When rutile hafnium oxide in P42/mnm is calculated with PBEsol (remark: without LO-TO splitting), the highest Γ-point phonon frequency is 799 cm-1. As measured, HfO2 (P21/c) has a highest zone-centre phonon of 773 cm⁻¹ (Raman scattering). We ran PBEsol on Pd2PtNi5 in P4/mmm and found that its V/N is 12.2 Å³ per atom. When InAlO3 in R32 (-2.25% biaxial strain in the (11-20) plane) is calculated with PBE+D3(BJ), the calculated minimum direct band gap is 2.615 eV. When ZrTiFeCo3 in P-3m1 is calculated with PBE, the enthalpy of formation is -0.30 eV atom⁻¹. We ran MACE-MPA-0 (machine-learned potential) on Mg4SSeTe2 in R3m and found that its elastic constant C44 is 12.79 GPa, its Hill-averaged Poisson ratio is 0.346, its longitudinal sound velocity vl (polycrystalline) is 4.534 km/s, its polycrystalline transverse sound velocity is 2.200 km/s and its elastic-constant Debye temperature TD is 237.8 K. We ran PBEsol on Rb4PdPtC4 in C2/m ([010], [100] shear strain component = +3%) and found that its average nearest-neighbor distance ⟨dNN⟩ is 2.150 angstrom, its shortest Rb–X distance (X in the first shell) is 3.114 angstrom and its maximum first-shell bond length around rubidium is 3.935 angstrom. When Mg2ZnO3 in P-3m1 is calculated with PBEsol, the lattice parameter a is 2.997 angstrom, the c is 7.308 angstrom, the density is 4.733 g/cm3, the average nearest-neighbor distance ⟨dNN⟩ is 2.106 angstrom, the shortest Mg–X distance (X in the first shell) is 2.096 angstrom and the maximum first-shell bond length around magnesium is 2.113 angstrom. When PbMgS2 in P-6m2 (with the lattice vectors of PbCdS2) is calculated with r2SCAN+rVV10, the density of states within about 0.2 eV of the Fermi energy is 0.210 states/eV per atom. We ran PET-OMat-S (machine-learned potential) on CSi3 in P3m1 and found that its V/N is 14.8 Å³ per atom. When Cs4SnPb3Br12 in Im-3m is calculated with LAK, the enthalpy of formation is -1.62 eV atom⁻¹. When niobium pentoxide (Nb2O5) in Pmmn (+0.75% equibiaxial strain in (010)) is calculated with LDA, the hole eff. mass (directional harmonic avg.) is 2.135 m₀, the total energy per atom referenced to zero strain is 1.184 meV atom⁻¹ and the average in-plane stress (σxx + σyy)/2 (tensile > 0) is 2.108 GPa. When Fe6CoPt in P4/mmm (-0.8% equibiaxial strain in (100)) is calculated with PET-OMat-S (machine-learned potential), the total energy per atom referenced to zero strain is 1.575 meV atom⁻¹ and the average in-plane stress (σxx + σyy)/2 (tensile > 0) is -2.601 GPa. When GeSi3 in P3m1 (+3% biaxial strain in (0001), no Poisson relaxation) is calculated with r2SCAN (remark: doubtful), the electron effective mass is 0.13 m₀. We ran BLYP on Fe2CoCu in I4/mmm and found that its net magnetic moment μ is 1.65 Bohr magnetons per atom. We ran LDA on rock-salt calcium telluride in Fm-3m and found that its V/N is 30.1 Å³ per atom. As measured, CaTe (Fm-3m) has a volume of 31.93 Å³/atom (diffraction). We ran PBE on NiCuAl2 in P4/mmm (+1% equibiaxial strain in (001)) and found that its minimum optical phonon frequency ω_min at the Γ point (imaginary modes negative) is 143.6 cm-1. When Fe3SbO4F3 in R32 is calculated with PBE+U, the enthalpy of formation is -1.94 eV atom⁻¹. When WMo3Te8 in Pmm2 ([100] axis strained uniaxially by +0.5%) is calculated with rev-vdW-DF2, the V/N is 25.5 Å³ per atom. When Nb5N6 in P63/mcm is calculated with revPBE, the calculated Eg is 0.00 eV. When Ga2Al2PAs3 in Cm (+2% uniaxial strain along [100]) is calculated with HSE06@PBE, the calculated minimum direct band gap is 1.795 eV. When an atomically thin sheet of NbWReS6 (+3.6% equibiaxial in-plane strain) is calculated with LDA, the calculated minimum direct band gap is 1.116 eV. When Co2NiAg in I4/mmm is calculated with EAM (force field), the modulus of rigidity (Hill average) is 41.59 GPa, the aggregate Young's modulus Y (VRH) is 114.0 GPa, the elastic constant C11 is 171.2 GPa, the elastic constant C12 is 138.8 GPa, the elastic constant C13 is 130.2 GPa and the elastic constant C33 is 182.1 GPa. We ran rev-vdW-DF2 on Ge4SSe3 in Pmc21 (-1% uniaxial strain along [100]) and found that its calculated minimum direct band gap is 0.928 eV. We ran r2SCAN on Y3Sc2InN6 in P3m1 and found that its electron effective mass is 0.36 m₀. When cinnabar-type cadmium telluride (with the lattice vectors of HgTe) is calculated with PBEsol, the average nearest-neighbor distance ⟨dNN⟩ is 2.801 angstrom and the average Cd-site bond length (4 nearest neighbors) is 2.833 angstrom. When Ba8Bi2AsP in Amm2 is calculated with PBE, the calculated Eg is 0.00 eV. We ran PET-OMAD-S (machine-learned potential) on CdTl2SnSb4 in Cm (remark: without LO-TO splitting) and found that its highest Γ-point phonon frequency is 176 cm-1. We ran PBE on NiMgZn2 in P4/mmm (with the lattice vectors of NiHgZn2) and found that its average nearest-neighbor distance ⟨dNN⟩ is 2.638 angstrom and its average Mg-site bond length (12 nearest neighbors) is 3.000 angstrom. We ran r2SCAN on an atomically thin sheet of PtTe and found that its density of states within about 0.2 eV of the Fermi energy is 0.545 states/eV per atom. We ran PBEsol on In2Al3As5 in C2 (-0.5% equibiaxial strain in (001)) and found that its calculated minimum direct band gap is 0.972 eV. We ran PBEsol on Li4TaBiV2O12 in R3 (+2.4% biaxial strain in (0001), no Poisson relaxation) and found that its average nearest-neighbor distance ⟨dNN⟩ is 1.882 angstrom, its shortest Ta–X distance (X in the first shell) is 1.877 angstrom and its maximum first-shell bond length around tantalum is 1.877 angstrom. We ran PBE on Al3GaN4 in P3m1 and found that its calculated minimum direct band gap is 3.130 eV. Experiment gives Al3GaN4 (alloy, P63mc) a band gap of 5.2 eV (film, doped, 295 K, photoluminescence).